First-principles data

| compound | space group | experimental value | theory | volume [Å³/atom] |
|---|---|---|---|---|
| orthorhombic RbGaO2 | No. 61 | - | r2SCAN+rVV10 | 16 |
| high quartz (SiO2) | - | volume 13.23 Å³/atom (diffraction) | r2SCAN | 14 |